Co6WTa in No. 123; EAM (force field) (remark: without LO-TO splitting); highest phonon wavenumber at q = 0 (without LO–TO splitting) 291 cm^-1
Al3Ga5N8 in No. 8, -1% uniaxial strain parallel to [001]; DFT-PBEsol; average electron effective mass 0.22 m_0
BaMnSb2 in I4/mmm; DFT-PBE (remark: not the ground state); near-Fermi-level density of states (DOS, window half-width ≈ 0.2 eV) 0.762 states/eV per atom; DOS spin polarization near EF -21.78 %; largest atomic spin magnetic moment 3.868 μ_B; vs measured: ordered moment = 3.95 μB (for Mn, at 4 K, by neutron diffraction, on a single crystal)
Sc2YAlO6 in R3; DFT-PBE (remark: doubtful); hole effective mass (harmonic mean over directions) 2.342 m_0
TaAlBa2O6 in No. 225; DFT-PBEsol (remark: doubtful; without LO-TO splitting); highest phonon wavenumber at q = 0 (without LO–TO splitting) 780 cm^-1
ScGe2SbS5, nanosheet, both in-plane lattice constants changed by -2%; DFT-PBEsol (remark: doubtful); E_vac − E_CBM 5.62 eV
Zn3SnO4 in No. 8; rSCAN; calculated Eg^dir 1.773 eV
Pb2SeS in P-4m2; DFT-r2SCAN; calculated Eg^dir 1.125 eV; vs measured: PbS0.5Se0.5 (alloy, Fm-3m): band gap = 0.33 eV (300 K)
InHF2 in No. 123, biaxially strained by -2.4% in the (001) plane, cell otherwise fixed; DFT-PBEsol; average nearest-neighbor distance ⟨dNN⟩ 1.944 Å; shortest center-to-vertex distance in the F coordination polyhedron 2.050 Å; longest F bond length in the first coordination shell 2.050 Å
Sn3NiP4 in No. 121; DFT-PBEsol; average volume per atom 22.6 A^3/atom
SnGeTe2 in No. 227; DFT-r2SCAN; E − E(R-3m ordering) 0.068 meV/atom
HfSSe in P3m1; r²SCAN+rVV10; average volume per atom 23.7 A^3/atom
cubic PbCsBr3 in No. 221, ε_biax = -0.75% in the (001) plane; DFT-PBEsol; average electron effective mass 0.17 m_0
YSnSbTe4, nanosheet, same cell size and shape as SnBiSbTe4; DFT-PBE; calculated bandgap energy 0.60 eV
CdSCl in No. 11; PET-OMat-S+D3(BJ) (machine-learned potential); Voigt–Reuss–Hill shear modulus 14.39 GPa; VRH Young's modulus 39.48 GPa; Poisson's ratio (Voigt–Reuss–Hill average) 0.371
Al2SrSi2 in No. 164; DFT-PBEsol; unit-cell parameter a 4.179 Å; c-axis length 7.343 Å; calculated density 2.956 g/cm3; average nearest-neighbor distance ⟨dNN⟩ 2.646 Å; vs measured: a = 4.19, c = 7.429 Å (trigonal CaAl2Si2-type, powder XRD)